Simulation summary

Task: estimate the r²SCAN+rVV10 result for K2SO4 in P21/m, #11 (without spin polarization).
Answer: theoretical lowest direct bandgap 5.89 eV

Q: What does r2SCAN give for Y3ScO6 (yttrium scandium oxide) in Ia-3, #206?
A: The heat of formation is -3.8 eV per atom.

Task: estimate the r²SCAN+rVV10 result for 1T'-MoTe2.
Answer: bulk elastic modulus 39 GPa
As measured, MoTe2 (P21/m) has a bulk modulus of 24 GPa (1T' monoclinic, high-pressure XRD equation of state).

Q: What does r2SCAN give for Sc2SiS in I41/amd?
A: The volumetric mass density is 3.25 g/cm3, the signed distance to the hull of all other phases (positive above) is 62 meV/atom, the E_coh is 5.36 eV per atom and the DOS at the Fermi level is 0.18 per eV per atom.

Task: estimate the r²SCAN+rVV10 result for Ba2BiNbO6 (barium bismuth niobium oxide) in R-3, #148.
Answer: heat of formation -2.8 eV per atom

Q: What does r2SCAN give for ZrSnO3 (zirconium tin oxide) in R-3c, #167?
A: The volumetric mass density is 6.18 g/cm3 and the E_coh is 6.03 eV per atom.

Q: What does r²SCAN+rVV10 give for Li2Sr2Nb3O10 (lithium strontium niobium oxide) in I4/mmm, #139?
A: The volumetric mass density is 5.09 g/cm3, the signed distance to the hull of all other phases (positive above) is 9 meV/atom, the E_coh is 6.32 eV per atom and the DOS at the Fermi level is 0.19 per eV per atom.

Task: estimate the r²SCAN's bands fitted to HSE06's (with spin-orbit coupling) result for Cu2Ga2Te3S in C2, #5.
Answer: SOC-included HSE06 gap of the input bands 1.30 eV

Task: estimate the r²SCAN0 result for monoclinic Dy2O3 in C2/m.
Answer: volumetric mass density 9.16 g/cm3 and signed distance to the hull of all other phases (positive above) 29 meV/atom
Measurements on Dy2O3 (Ia-3) find a density of 8300 kg/m³.

Task: estimate the r2SCAN result for the (332) surface plane of Ta2Ga intermetallic in I4/mcm, #140.
Answer: vacuum work function 4.4 eV

Q: What does r²SCANh give for LaZrSbO6 in Pna21, #33?
A: The average volume per atom is 13 Å^3/atom.

Q: What does HSE06 give for SbCl3F2 in I-4, #82?
A: The theoretical lowest direct bandgap is 3.45 eV.